Simulation summary

Pd5V3 in Pbam, #55 by DFT-r2SCAN -> bulk modulus 168 GPa
monoclinic digallium trisulfide in Cc, #9 by DFT-r2SCAN -> electronic permittivity by r2SCAN 5.46; vs expt.: Ga2S3 (γ, F-43m): electronic permittivity = 5.8 (298 K, infrared reflectivity)
gamma-Fe2SiO4 in Fd-3m by r2SCAN+U -> formation energy -2.2 eV per atom; vs expt.: formation enthalpy = -1472 kJ/mol (298.15 K)
ε-FeSi-type nickel monosilicide, (100) facet, slab: large by the study of adsorption in BEEF-vdW (on RPBE's structures) -> spread of the adsorption energy of H over BEEF-vdW's ensemble 0.05 eV
strontium tellurate in Pbcn, #60 by DFT-r2SCAN -> shear modulus 27 GPa, Young's modulus 73 GPa
CsInF3 in Fm-3m, (100) surface by DFT-r2SCAN -> surface energy 0.2 J/m²
AlCu4Pr in P-6m2, #187, H interstitial defect (H_{i}) by DFT-r2SCAN (remark: 4f moments left out) -> binding energy of one added H atom 0.28 eV, volume that one added H atom takes up 2.0 Å³, change of the cell's net moment with one H atom added 0.00 μB
monocalcium silicate in Imma, #74 by DFT-HSE06 -> magnetic moment 0.0 μB per atom
anti-NiAs-type niobium(III) nitride, single arsenic impurity atom by DFT-PBEsol -> heat of solution of As on N's site 3.75 eV, heat of solution of As on N's site at saturation 4.68 eV, change of volume by one atom of As on N's site 13.8 Å³
Ge3Te4 in R-3m by r2SCAN+rVV10 -> formation energy 0.0 eV per atom
NiZn2 in P4/mmm, #123 by DFT-r2SCAN -> density 7.19 g/cm³, energy above competing phases 33 meV/atom, cohesive energy 2.70 eV/atom, states at Fermi level 0.33 per eV per atom
As7S48Sb24Sc in Cm, #8 by r2SCAN+D4 -> volume 24 Å³ per atom
alpha-BaO8P2Zr in C2/m, #12 by an estimate of Ce³⁺'s light (PBEsol ΔSCF and a learned potential's force constants, scaled to measurement) -> estimated energy of Ce³⁺'s 5d-4f emission 4.13 eV
Ge2Nb3 in P4/mbm, #127 by DFT-r2SCAN -> density 8.41 g/cm³, energy above competing phases 42 meV/atom, cohesive energy 5.89 eV/atom, states at Fermi level 0.61 per eV per atom
CdS2Y4 in Cmcm, #63 by DFT-r2SCAN -> bulk modulus 74 GPa
InNa5S4 in P2_1/m, #11, (10-1) facet by DFT-r2SCAN -> surface energy 0.3 J/m²